Simulation summary

Bi<sub>3</sub>LaO<sub>8</sub> [Cm, no. 8], biaxial ε<sub>∥</sub> = +1.5%, (100) plane / DFT-PBEsol / strain-induced change in total energy: 3.833 meV/atom / direction-averaged in-plane stress σ<sub>ip</sub> (positive for tension): 2.905 GPa
BaSnP2O8 [C2/m], -4.5% uniaxial strain along [010] / DFT-HSE06 / theoretical lowest direct band-gap energy E<sub>dir</sub>: 5.716 eV; vs measured: unstrained BaSnP2O8 (C2/m): optical gap = 3.65 eV (UV absorption edge, UV-Vis absorption)
InGa3Te2Se2 [P3m1], -3% biaxial strain in the (0001) plane / PBE+D3(BJ) / strain along the (0001) plane normal: 2.263 %
Zn<sub>2</sub>Cs<sub>2</sub>Cl<sub>3</sub>Br<sub>3</sub> [P-6m2, no. 187], +2.4% biaxial strain in (10-10), no Poisson relaxation / PET-OMat-S (machine-learned potential) / strain-induced change in total energy: 3.842 meV/atom / direction-averaged in-plane stress σ<sub>ip</sub> (positive for tension): 0.754 GPa
Nb<sub>3</sub>TaC<sub>4</sub> [Imm2, no. 44] / DFT-PBEsol / formation energy: -0.22 eV atom⁻¹
AlAgOSe [R3m, no. 160] / optB88-vdW+U / DOS near E<sub>F</sub> (about ±0.2 eV): 0.299 states/eV per atom / ⟨v<sub>F</sub>⟩: 7.937 10⁵ m/s
NbRuO<sub>4</sub> [Cmmm, no. 65] / DFT (LDA) / DOS near E<sub>F</sub> (about ±0.2 eV): 0.672 states/eV per atom
AlGa<sub>7</sub>Sb<sub>8</sub> [Pmm2, no. 25], biaxial ε<sub>∥</sub> = -1.6%, (001) plane / DFT (LDA) / strain-induced change in total energy: 4.267 meV/atom / direction-averaged in-plane stress σ<sub>ip</sub> (positive for tension): -1.575 GPa
Y<sub>3</sub>C<sub>2</sub>Br [P-3m1, no. 164] / PET-OMat-S (machine-learned potential) / min. optical phonon freq. at Γ (imag. as negative): 59.41 1/cm
Na6CS [R-3m] / AM05 / formation energy: 0.24 eV atom⁻¹
osmium sesquisilicide [Pbcn, no. 60], biaxial ε<sub>∥</sub> = -1.5%, (001) plane / DFT-PBEsol / unit-cell parameter a: 10.98 Å / lattice parameter b: 8.836 Å / length of lattice vector c: 5.649 Å / crystal density: 11.26 g/cm³ / mean distance to the closest neighbouring atom: 2.351 Å / shortest Os–X distance (X in the first shell): 2.317 Å; vs measured: Os2Si3 (Pbcn): a = 11.094, b = 8.927, c = 5.551 Å (diffraction, on the paper's own axes); unstrained Os2Si3 (orthorhombic Ru2Ge3 type, Pbcn): density = 11.15 g/cm³ (X-ray density)
scandium aluminate [R-3c, no. 167] / MACE-MPA-0 (machine-learned potential) (remark: without LO-TO splitting) / highest-frequency Γ mode without LO–TO splitting: 732 1/cm
ZnNiLa<sub>2</sub>O<sub>6</sub> [R-3, no. 148], uniaxially strained by +3% along [0001], zero transverse strain / MACE-MPA-0 (machine-learned potential) / strain-induced change in total energy: 7.725 meV/atom / longitudinal stress in uniaxial tension (+) or compression (−): 6.565 GPa
SnZnNa<sub>2</sub>O<sub>4</sub> [C222<sub>1</sub>, no. 20] / DFT-PBEsol (remark: doubtful) / length of lattice vector c: 7.454 Å
barium hexafluorostannate [R-3, no. 148] / DFT-PBE (remark: doubtful) / hole effective mass (harmonic mean over directions): 4.098 m0
beta-HGaO<sub>2</sub>, biaxial ε<sub>∥</sub> = +2%, (001) plane / GW (G0W0@PBEsol) / theoretical energy band gap: 5.03 eV; vs measured: HGaO2 (α, Pnma): optical gap = 5.27 eV (direct allowed transition, sol-gel dip-coated film on quartz, UV-VIS absorption)
MoReO<sub>6</sub> [P4/mmm, no. 123], biaxial ε<sub>∥</sub> = +0.8%, (001) plane / PET-OMat-S (machine-learned potential) / cell volume per atom: 14.0 Å3/atom
TiHfCs<sub>4</sub>Cl<sub>12</sub> [R-3m, no. 166], at 4 GPa / PET-OMat-S (machine-learned potential) / cell volume per atom: 26.8 Å3/atom
AlNi<sub>2</sub>Ag [F-43m, no. 216] / DFT-PBEsol / unit-cell parameter a: 5.879 Å / crystal density: 8.245 g/cm³ / mean distance to the closest neighbouring atom: 2.546 Å / shortest Ni–X distance (X in the first shell): 2.546 Å / distance from Ni to its farthest first-shell neighbor: 2.546 Å
BiSbS<sub>3</sub> [C2, no. 5], biaxial ε<sub>∥</sub> = +1.2%, (100) plane / DFT-PBE / distance from Bi to its farthest first-shell neighbor: 2.642 Å / strain along the (100) plane normal: -0.733 %
Pt<sub>3</sub>TeS<sub>2</sub>Se<sub>3</sub>, atomically thin sheet, +1% in-plane biaxial strain / PBE0@PBE / EA: 3.95 eV
InGa7Se7S [P3m1] / r²SCAN+D3(BJ) / CBM effective mass: 0.16 m0
Pd<sub>6</sub>TaSc [P4/mmm, no. 123], +3% strain applied along the [001] axis / DFT-PBEsol / average lateral strain: -0.888 %
Zn<sub>4</sub>SSe<sub>2</sub>Te [P3m1, no. 156] / PET-OMat-S (machine-learned potential) / formation energy: -0.64 eV atom⁻¹